Simulation summary

Calculations on TaNb₂P₃ (No. 109) with HISS yield a calculated band gap of 0.00 eV.

With HSE12s, we obtain for tetragonal silicon disulfide (No. 122) (under uniaxial strain of +1.5% in the [110] direction) a calculated band gap of 4.34 eV.

With rVV10, we obtain for MgGeO3 (P21/m) (+3.6% biaxial strain in the (001) plane, other dimensions held) a calculated band gap of 2.42 eV. Measurements on unstrained MgGeO3 (Pbca) find an optical gap of 5.68 eV (polycrystal, 295 K, diffuse reflectance).

With HSE03, we obtain for PbSnSSe (No. 166) (remark: doubtful: the gap is so narrow that the bands may be crossed or inverted) a calculated band gap of 0.12 eV.

With PBEsol+DMFT, we obtain for W₂IrRu (No. 139) a calculated band gap of 0.00 eV.

With HISS, we obtain for Ba₂ZrSnO₆ (No. 225) a calculated band gap of 6.88 eV. Experimentally, BaZr0.5Sn0.5O3 (alloy, Pm-3m) has a band gap of 4.2 eV (UV-vis diffuse reflectance at room temperature).

Calculations on Ag₂TeI₄ (No. 87) ((100) plane strained biaxially by +1.6%) with HSE06 hybrid DFT yield a calculated band gap of 2.46 eV.

With TASK, we obtain for SrGa₂Se₂Te₂ (No. 66) (keeping the BaGa₂Se₂Te₂ lattice) a calculated band gap of 2.01 eV.

Calculations on Ge₃O₄ (No. 14) with DD-RSH-CAM yield a calculated band gap of 3.77 eV.

With HSE12, we obtain for BiSbTe (No. 12) (at p = 1 GPa) a calculated band gap of 0.00 eV.

With HSE06 hybrid DFT, we obtain for antiperovskite Mg3NAs (Pm-3m) (at 5 GPa) a calculated band gap of 2.31 eV.

Calculations on wolframite-type NiMoO4 (P2/c) (-1% biaxial strain in the (001) plane) with PBEsol+DMFT (remark: not the ground state) yield a calculated band gap of 2.62 eV. As measured, unstrained NiMoO4 (P2/c) has a band gap of 1.7 eV (polycrystal, 295 K, optical reflectance edge).

Calculations on TaNb₅ (No. 65) with HSE06 hybrid DFT yield a calculated band gap of 0.00 eV.

With SCAN, we obtain for AuAlS₂ (No. 15) ((001) plane strained biaxially by +1.5%) a calculated band gap of 1.01 eV.

Calculations on K₃VSe₄ (No. 217) (keeping the Tl₃VSe₄ lattice) with DFT-LDA yield a calculated band gap of 0.91 eV.

Calculations on PdAu₅ (No. 65) (keeping the NiAu₅ lattice) with HSE06 hybrid DFT yield a calculated band gap of 0.00 eV.

With PBEsol+D3(BJ), we obtain for LiO (lithium peroxide) (No. 136) (-3% equibiaxial strain in (001), other strain components zero) (remark: doubtful: it relaxed to a cell whose proportions differ from the given one's by over 8%) a calculated band gap of 3.04 eV. In experiments on unstrained LiO (P63/mmc), the optical gap is 3.0 eV (powder, 295 K, UV/Vis diffuse reflectance).

Calculations on BN (boron nitride) (No. 216) with non-SCC DFTB (tight binding) yield a calculated band gap of 8.97 eV. As measured, it has a band gap of 6.2 eV (cubic, indirect).

Calculations on Ta₃Nb₃As₃Sb₂P (No. 5) (at p = 6 GPa) with HISS yield a calculated band gap of 0.00 eV.

Calculations on ZnV₂O₆ (zinc metavanadate) (No. 38) ((001) plane strained biaxially by -1%) with HSE06 hybrid DFT yield a calculated band gap of 3.22 eV. Experiment gives unstrained ZnV2O6 (C2/m) a band gap of 2.09 eV (powder, diffuse reflectance).

With HSE06 hybrid DFT, we obtain for ZrMoGe₄ (No. 65) a calculated band gap of 0.00 eV.

With r2SCAN+D3(BJ)-ATM, we obtain for Na₂ScSbS₄ (No. 10) a calculated band gap of 1.56 eV.

Calculations on Ti₂W₂N₃ (No. 139) with DFT-LDA yield a calculated band gap of 0.00 eV.

Calculations on Ga7PBi6 (I-4m2) with BEEF-vdW yield a calculated band gap of 0.00 eV.

With HSE06 hybrid DFT, we obtain for RhPt2Zn (Cmmm) a calculated band gap of 0.00 eV.

With HSE06 hybrid DFT, we obtain for ScAl₅N₆ (No. 156) (+3% equibiaxial strain in (0001), other strain components zero) a calculated band gap of 4.16 eV.

Calculations on NaZn₂GaO₄ (No. 121) (+2% equibiaxial strain in (110), other strain components zero) with GGA-PBEsol yield a calculated band gap of 1.46 eV.

Calculations on CdZnSe₂ (No. 26) with r2SCAN meta-GGA yield a calculated band gap of 1.36 eV. In experiments on CdZnSe2 (alloy, F-43m), the band gap is 2.1 eV (experimental value quoted from Adachi's 2009 compilation).

With GGA-PBEsol, we obtain for A15 niobium-tin (No. 223) (under uniaxial strain of -1.6% in the [001] direction) a calculated band gap of 0.00 eV. When unstrained Nb3Sn (A15, Pm-3n) is measured, the band gap is 0 eV (a metal, no gap).

With rVV10, we obtain for Ti2TaS5Se (P3m1) (at 3 GPa) a calculated band gap of 0.00 eV.

With HSE06 hybrid DFT, we obtain for CsAlSe₂ (No. 15) a calculated band gap of 3.77 eV.

Calculations on Mo₃GeSi₂ (No. 123) (keeping the Ru₃GeSi₂ lattice) with r2SCAN meta-GGA yield a calculated band gap of 0.00 eV.